Simulation summary

rhombohedral CaHOF (R3m), +1.6% (0001) biaxial strain, out-of-plane dimension fixed | r2SCAN+D4 (remark: without LO-TO splitting) | maximum zone-center phonon frequency (no LO-TO splitting) 3665 cm⁻¹
tetragonal indium(I) tetrafluoroborate (InBF4) (I-42m) | DFT-PBEsol (remark: without LO-TO splitting) | maximum zone-center phonon frequency (no LO-TO splitting) 1012 cm⁻¹
orthorhombic Pb4GeSn3 (Amm2), biaxial ε∥ = -2.4%, (010) plane | DFT (r2SCAN) (remark: without LO-TO splitting) | maximum zone-center phonon frequency (no LO-TO splitting) 193 cm⁻¹
tetragonal WVSi2 (P4mm) | PET-OMAD-S (machine-learned potential) (remark: without LO-TO splitting) | maximum zone-center phonon frequency (no LO-TO splitting) 380 cm⁻¹
tetragonal Si5GeSn4 (I-4m2), P = 2 GPa | GFN1-xTB (tight binding) (remark: without LO-TO splitting) | maximum zone-center phonon frequency (no LO-TO splitting) 381 cm⁻¹
rhombohedral Cs2RbMg3H9 (R-3m), uniaxially strained by -2% along [11-20] | DFT-PBEsol (remark: without LO-TO splitting) | maximum zone-center phonon frequency (no LO-TO splitting) 1300 cm⁻¹
Pd2AuIn4 (C2/m), +3% shear strain between [010] and [001] | DFT-PBEsol (remark: doubtful: the k-mesh, or the interpolation on it, may be too coarse; without LO-TO splitting) | maximum zone-center phonon frequency (no LO-TO splitting) 171 cm⁻¹
Cu2In3 (P-3m1) | DFT-PBEsol (remark: without LO-TO splitting) | maximum zone-center phonon frequency (no LO-TO splitting) 167 cm⁻¹
CoNi3 (I4/mmm) | EAM (force field) (remark: without LO-TO splitting) | maximum zone-center phonon frequency (no LO-TO splitting) 319 cm⁻¹
AlP (P42/mnm), +3% uniaxial strain along [001] | DFT (r2SCAN) (remark: without LO-TO splitting) | maximum zone-center phonon frequency (no LO-TO splitting) 455 cm⁻¹
C54 titanium disilicide, uniaxially strained by -1.2% along [100] | HSEsol (remark: without LO-TO splitting) | maximum zone-center phonon frequency (no LO-TO splitting) 457 cm⁻¹
TiIrZnAl (F-43m) | DFT-PBEsol (remark: without LO-TO splitting) | maximum zone-center phonon frequency (no LO-TO splitting) 296 cm⁻¹
monoclinic LaSeO3H (P2_1/m) | hybrid DFT (HSE06) (remark: without LO-TO splitting) | maximum zone-center phonon frequency (no LO-TO splitting) 1099 cm⁻¹
rhombohedral GdAgO2 (R-3m) | SevenNet-0 (machine-learned potential) (remark: without LO-TO splitting) | maximum zone-center phonon frequency (no LO-TO splitting) 598 cm⁻¹
monoclinic PbCdSn2Se4 (P2/m) | GAM (remark: without LO-TO splitting) | maximum zone-center phonon frequency (no LO-TO splitting) 138 cm⁻¹
tetragonal Ni2PtPd (P4/mmm) | MACE-MPA-0 (machine-learned potential) (remark: without LO-TO splitting) | maximum zone-center phonon frequency (no LO-TO splitting) 222 cm⁻¹
rhombohedral ScAuTe2 (R-3m) | DFT-PBEsol (remark: without LO-TO splitting) | maximum zone-center phonon frequency (no LO-TO splitting) 250 cm⁻¹
tetragonal Hg2Zn2Se3Te (P-4m2) | Stillinger-Weber (force field) (remark: without LO-TO splitting) | maximum zone-center phonon frequency (no LO-TO splitting) 319 cm⁻¹
rhombohedral PtN2O2 (R-3m), biaxial ε∥ = +4.5%, (0001) plane | rev-vdW-DF2 (remark: without LO-TO splitting) | maximum zone-center phonon frequency (no LO-TO splitting) 2426 cm⁻¹
orthorhombic Nb3V2Cr (Cmmm), biaxial ε∥ = +1.2%, (001) plane | hybrid DFT (HSE06) (remark: without LO-TO splitting) | maximum zone-center phonon frequency (no LO-TO splitting) 281 cm⁻¹
tetragonal MoCo4Al3 (P4/mmm) | DFT-PBEsol (remark: without LO-TO splitting) | maximum zone-center phonon frequency (no LO-TO splitting) 389 cm⁻¹
orthorhombic RuRhPtAl3 (Amm2), biaxial ε∥ = +1.5%, (001) plane | DFT-PBEsol (remark: without LO-TO splitting) | maximum zone-center phonon frequency (no LO-TO splitting) 350 cm⁻¹
trigonal Al3BN2As2 (P3m1) | hybrid DFT (HSE06) (remark: without LO-TO splitting) | maximum zone-center phonon frequency (no LO-TO splitting) 903 cm⁻¹
cubic Mg6Ga2N (Fm-3m) | DFT (LDA) (remark: without LO-TO splitting) | maximum zone-center phonon frequency (no LO-TO splitting) 503 cm⁻¹
AgGaTe2 (I-42d), -1.5% uniaxial strain along [110] | hybrid DFT (HSE06) (remark: without LO-TO splitting) | maximum zone-center phonon frequency (no LO-TO splitting) 205 cm⁻¹
Y2ScGaN4 (Pmmm), on the lattice of Y2ScInN4 | DFT-PBEsol (remark: without LO-TO splitting) | maximum zone-center phonon frequency (no LO-TO splitting) 592 cm⁻¹
orthorhombic PtSSe (Pmn2_1) | r2SCAN+rVV10 (remark: without LO-TO splitting) | maximum zone-center phonon frequency (no LO-TO splitting) 328 cm⁻¹
monoclinic strontium titanate (SrTiO3) (P2_1/m), uniaxially strained by -3% along [001] | DFT (r2SCAN) (remark: without LO-TO splitting) | maximum zone-center phonon frequency (no LO-TO splitting) 839 cm⁻¹ [expt.: unstrained SrTiO3 (cubic perovskite, Pm-3m): highest zone-centre phonon 544 cm⁻¹ (single crystal, 300 K, infrared ellipsometry)]
Li2O (Fm-3m), +1.6% biaxial strain in the (110) plane | AM05 (remark: without LO-TO splitting) | maximum zone-center phonon frequency (no LO-TO splitting) 521 cm⁻¹ [expt.: unstrained Li2O (antifluorite, Fm-3m): highest zone-centre phonon 520 cm⁻¹ (powder, Raman spectroscopy)]
rhombohedral Pb3Sn2SeTe4 (R-3m) | MACE-MPA-0 (machine-learned potential) (remark: without LO-TO splitting) | maximum zone-center phonon frequency (no LO-TO splitting) 141 cm⁻¹
tetragonal BeCdGe2As4 (I-4) | DFT (LDA) (remark: without LO-TO splitting) | maximum zone-center phonon frequency (no LO-TO splitting) 497 cm⁻¹
rhombohedral VSn2S6 (R-3) | r2SCAN+D3(BJ) (remark: without LO-TO splitting) | maximum zone-center phonon frequency (no LO-TO splitting) 325 cm⁻¹